Simulation summary

NbAs2 (C2/m) (+0.5% biaxial strain in the (001) plane) was studied in PET-OMat-S+D3(BJ) (machine-learned potential), where its softest optical mode frequency at q = 0 (negative if unstable) equals 126.2 cm⁻¹.
Within DFT-r2SCAN, TaWC$_{2}$ (Pmm2, No. 25) (remark: without LO-TO splitting) is found to have a highest Γ-point phonon frequency of 648 cm⁻¹.
ZrNbSe4 (I-4m2) (-1.5% uniaxial strain along [001]) was studied in DFT (LDA), where its density of states within about 0.2 eV of the Fermi energy equals 0.366 states/eV per atom, its elastic strain energy equals 1.285 meV/atom and its axial stress under uniaxial loading (tensile positive) equals -1.180 GPa.
Within AM05, Rb2CdF2Cl2 (I4/mmm) is found to have a ΔE$_{f}$ of -2.2 eV/atom.
WHf$_{2}$S$_{3}$Te$_{3}$ (P3m1, No. 156) was studied in rVV10, where its ΔE$_{f}$ equals -0.8 eV/atom.
ZnCo3Al2 (P4/mmm) (on the lattice of MgCo3Al2) was studied in DFT-r2SCAN, where its calculated VBM–CBM gap equals 0.0 eV.
manganese germanium nitride (P6$_{3}$/mmc, No. 194) was studied in DFT-PBEsol, where its volume equals 10 A^3/atom.
Sr2IrZn (Cm) was studied in DFT-HSE06, where its volume equals 33 A^3/atom.
Within r²SCAN+rVV10, LaSc2In3N6 (P3m1) is found to have a ΔE$_{f}$ of -0.9 eV/atom.
Within DFT-HSE06, SrIn4AgPd2 (Immm) is found to have a softest optical mode frequency at q = 0 (negative if unstable) of 45.73 cm⁻¹.
Within r²SCAN+rVV10, Ni$_{2}$BaSi (Pmmn, No. 59) is found to have a ΔE$_{f}$ of -0.5 eV/atom.
Within DFT-r2SCAN, Sn$_{2}$PdAg$_{5}$ (I4/mmm, No. 139) is found to have a density of 10.03 g/cm³, a mean nearest-neighbour (NN) spacing of 2.915 Å, a lattice parameter along the a axis of 5.829 Å, a unit-cell edge length c of 8.602 Å, an average bond length from Pd to its 12 closest atoms of 2.957 Å and an average bond length from Ag to its 12 closest atoms of 2.957 Å.
Within DFT-HSE06, ZnMoO4 (P2/c) (remark: without LO-TO splitting) is found to have a highest Γ-point phonon frequency of 917 cm⁻¹. In the lab, it shows a highest zone-centre phonon of 878 cm⁻¹ (powder, FT-Raman).
Within r²SCAN+rVV10, SnInNi (Ima2, No. 46) (keeping the AgInSn lattice) is found to have a density of states within about 0.2 eV of the Fermi energy of 0.664 states/eV per atom.
CdZrNAs (R$\bar{3}$m, No. 166) (keeping the ThCdNAs lattice) was studied in DFT-r2SCAN (remark: doubtful: so small a gap may close between the k-points), where its calculated VBM–CBM gap equals 0.1 eV.
Within CAM-B3LYP, Rb2InBiBrCl5 (P1) is found to have a volume of 38 A^3/atom.